## WMoS3Se (space group P3m1), neutral Se vacancy, 24-atom cell
PBE+D3(BJ) results
calculated maximum gap around the Fermi energy: 0.464 eV
calculated energy gap between occupied and unoccupied states: 0.464 eV

## AlCdCuMn (space group P4mm)
DFT (LDA) results
density of states N(E) averaged over approximately E$_{F}$ ± 0.2 eV: 0.409 states/eV per atom
Fermi velocity averaged over the Fermi surface: 4.980 10⁵ m/s
spin polarization around the Fermi energy: -7.53 %
largest local spin magnetic moment μ$_{spin}$: 2.995 μB

## Ge$_{2}$NiZr (100) surface (space group Pmn2$_{1}$), d$_{slab}$ = 3.9 Å
DFT-PBE results
density of states N(E) averaged over approximately E$_{F}$ ± 0.2 eV: 0.626 states/eV per atom

## InKS$_{2}$ (space group R-3m), neutral In on the K site, vs. pure elements, 28 atoms/cell
DFT-r2SCAN results
formation enthalpy: 2.04 eV

## MnCoSeTe (space group P3m1)
DFT-PBE results
average volume per atom: 18.7 Å³ per atom

## O$_{2}$Zr, slab cut parallel to the (100) plane, ~9 Å thick, outermost Zr replaced by Hf
DFT-PBE results
CBM depth below vacuum: 2.08 eV

## Al$_{4}$Sr (100) surface (space group I4/mmm), d$_{slab}$ = 8.8 Å
DFT-PBEsol results
workfunction: 3.79 eV
experimental value: Al4Sr (body-centred tetragonal, I4/mmm): work function 3.05 eV (film, (001) face, UPS secondary electron cutoff)

## ZrNbO4 (space group P-4m2), Y substituting for Zr, 1 in 4
DFT-PBE results
length of lattice vector a: 3.599 Å
lattice constant c: 5.242 Å
⟨d$_{NN}$⟩ (dopant site, 4-fold coordination): 2.244 Å
volume change per atom: 1.642 %

## N$_{3}$Sc$_{2}$Y (10-10) surface (space group P-3m1), d$_{slab}$ = 11.2 Å
DFT (LDA) results
mean nearest-neighbour (NN) spacing: 2.119 Å
z$_{max}$ − z$_{min}$ of the slab's atomic positions: 9.698 Å
minimum atomic pair distance r$_{min}$: 1.976 Å

## Si$_{2}$V, slab cut parallel to the (0001) plane, ~8 Å thick, outermost V replaced by Ta
DFT (LDA) results
workfunction: 4.14 eV

## ScInN2 (space group C2/m), (100) surface, 4.8 Å film
DFT-PBEsol results
calculated band-gap energy: 0.00 eV

## cristobalite-type BO$_{4}$P, Si incorporated on the B sublattice, site fraction 1/5
DFT-r2SCAN results
remark: doubtful
ΔE$_{sub}$: 3.85 eV

## CsKO$_{2}$Tl$_{2}$ (space group P-1)
DFT-PBEsol results
average volume per atom: 25.7 Å³ per atom

## S$_{3}$Sc$_{4}$Se$_{3}$, Sn incorporated on the Sc sublattice (next to 4 S and 2 Se) in a sheet, site fraction 1/8
MACE-MPA-0 (machine-learned potential) results
ΔE$_{sub}$: 3.50 eV

## O$_{4}$SiZr (110) surface (space group F-43m), d$_{slab}$ = 5.8 Å
HSE06@PBE results
calculated band-gap energy: 3.05 eV
experimental value: bulk O4SiZr (body-centred tetragonal, I41/amd): band gap 6.5 eV (approximate)

## TiTaWN3 (space group P3m1)
DFT (LDA) results
density of states N(E) averaged over approximately E$_{F}$ ± 0.4 eV: 0.286 states/eV per atom

## Al$_{3}$BN$_{4}$, ultrathin sheet
DFT (LDA) results
max. Γ phonon freq. (computed cell): 1060 cm^-1

## MoTa (space group Cmmm), neutral missing Ta atom, in the tantalum-rich limit, using a cell of 32 atoms
DFT-PBE results
remark: doubtful: it includes the strain energy of another functional's geometry
formation enthalpy: 3.34 eV

## SeZn (space group P4/nmm)
PBE+D3 results
calculated band-gap energy: 1.59 eV
experimental value: SeZn (cubic (Td)): band gap 2.82 eV (single crystal, direct)

## Pt$_{2}$SSe$_{3}$ (space group P2/m), ultrathin sheet, 2-layer
DFT (LDA) results
CBM depth below vacuum: 4.98 eV

## RuCo4 (space group C2/m), (001) surface, 5.3 Å film
vdW-DF-C09 results
workfunction: 4.13 eV

## α-AlHO$_{2}$ (010) surface, d$_{slab}$ = 5.7 Å
DFT-PBE results
ionization energy: 7.20 eV

## NNbTa (100) surface (space group P4/nmm), d$_{slab}$ = 7.8 Å
DFT-PBE results
density of states N(E) averaged over approximately E$_{F}$ ± 0.2 eV: 0.757 states/eV per atom

## MgO$_{4}$Sc$_{2}$ (space group Fd-3m)
AM05 results
calculated maximum gap around the Fermi energy: 3.860 eV
calculated energy gap between occupied and unoccupied states: 3.860 eV